(1 0 0) Al$_3$As$_2$P surface (space group C2, no. 5), 17.8 Å film by HSE06 hybrid DFT → conduction band minimum below the vacuum level 4.27 eV
Mo2V2S3Se5 (space group P3m1), Bi substituting for V (next to 6 Se), 1 in 6 by PBEsol+DMFT → largest long-lived d-shell local moment in the paramagnetic state 0.596 μB, largest instantaneous d-shell magnetic moment 1.869 μB
SeTeZr (space group Cm, no. 8), $\mathrm{Cl_{Te}}$ (site 1 of 4), 1 in 12 by rVV10 → D(E) averaged from about 0.4 eV below to about 0.4 eV above E$_F$ 0.325 states/eV per atom
(1 1 0) SnTa$_8$ surface (space group I4/mmm, no. 139), 6.9 Å film by HSE06 hybrid DFT (remark: doubtful: it includes the strain energy of another functional's geometry) → specific surface energy 3.18 J m⁻²
LaNi3Cu2 (space group P6/mmm), Mn substituting for Cu, 1 in 12 by r2SCAN meta-GGA → ΔE$_{sub}$ 0.07 eV
MoAl2 (space group Cmcm), (001) surface, 11.0 Å film by DFT-LDA → D(E) averaged from about 0.2 eV below to about 0.2 eV above E$_F$ 0.618 states/eV per atom
Al$_2$Ga$_3$P$_4$Sb (space group Cm, no. 8) by PET-MAD-S 1.6 (machine-learned potential) → bulk elastic modulus 72 GPa
AsClSe (space group P6$_3$mc, no. 186), nanosheet, 2 layers by HSE06+D3(BJ) (remark: doubtful) → VBM depth below vacuum 7.32 eV
Cu$_5$Sc (space group F-43m, no. 216) by r2SCAN+D3(BJ)-ATM → D(E) averaged from about 0.4 eV below to about 0.4 eV above E$_F$ 0.516 states/eV per atom
In$_4$Pd (space group P4/nbm, no. 125) by CHGNet 0.3.0 (machine-learned potential) → volume per atom 24.4 Å3/atom
AgBiLa$_2$ (space group P4/mmm, no. 123), neutral $\mathrm{Ag_{La}}$, 32-atom cell by r2SCAN+SOC → D(E) averaged from about 0.4 eV below to about 0.4 eV above E$_F$ 0.773 states/eV per atom
AgF$_6$PdRb$_2$ (space group I4/mmm, no. 139), neutral $\mathrm{V_{Rb}}$, 30-atom cell by v2-sregTM → D(E) averaged from about 0.4 eV below to about 0.4 eV above E$_F$ 0.294 states/eV per atom
trigonal CuAcTeO6 (space group P312) by HSE06 hybrid DFT → net spin moment 0.22 μB per atom
(1 0 0) CuSn$_2$ surface (space group Pnma, no. 62), 8.0 Å film by r2SCAN meta-GGA → specific surface energy 0.59 J m⁻²
CaF2-type platinum dialuminide, $\mathrm{Zn_{Pt}}$, 12.5% Zn by SOGGA11 → D(E) averaged from about 0.4 eV below to about 0.4 eV above E$_F$ 0.379 states/eV per atom
scheelite-type barium tungsten oxide, $\mathrm{Mg_{W}}$, 25% Mg by DFT (PBEsol) (remark: doubtful: this method may have relaxed the cell to another structure than the given one) → largest on-site spin moment 0.899 μB
V13Pd3 (space group Amm2), neutral V vacancy (site 4 of 7), 32-atom cell by r2SCAN meta-GGA → D(E) averaged from about 0.4 eV below to about 0.4 eV above E$_F$ 1.054 states/eV per atom
gallium monosulfide (GaS) (space group C2/m, no. 12) by rev-vdW-DF2 → volume per atom 21.8 Å3/atom [experiment: GaS (P63/mmc): volume = 21.57 Å³/atom (diffraction)]
Cr$_4$VW$_3$ (space group P4/mmm, no. 123) by SOGGA11 → D(E) averaged from about 0.4 eV below to about 0.4 eV above E$_F$ 0.585 states/eV per atom
GaMn$_2$W (space group P4/mmm, no. 123) by r2SCAN meta-GGA (remark: doubtful) → volume per atom 14.3 Å3/atom
Zn2Sn2PBiSb2 (space group C2) by DFT-LDA (remark: doubtful: it includes the strain energy of another functional's geometry) → ΔE$_{mix}$ vs. C2 Zn$_2$Sn$_2$PSb$_3$ and C2 Zn$_2$Sn$_2$PBi$_3$ -2.568 meV atom⁻¹
tantalum(IV) telluride (TaTe$_2$) (space group R3m, no. 160), nanosheet, 2 layers by r2SCAN+rVV10 → D(E) averaged from about 0.2 eV below to about 0.2 eV above E$_F$ 0.873 states/eV per atom
Cu$_6$MgO$_8$ (space group Fm-3m, no. 225), neutral $\mathrm{V_{O}}$, 30-atom cell, from the pure elements by DFT (PBEsol) → defect formation enthalpy ΔH$_f$ 2.09 eV
Au$_3$Ca$_2$Sn$_2$ (space group C2/m, no. 12) by r2SCAN meta-GGA → unit cell dimension a 8.318 Å, b 4.802 Å, c 16.27 Å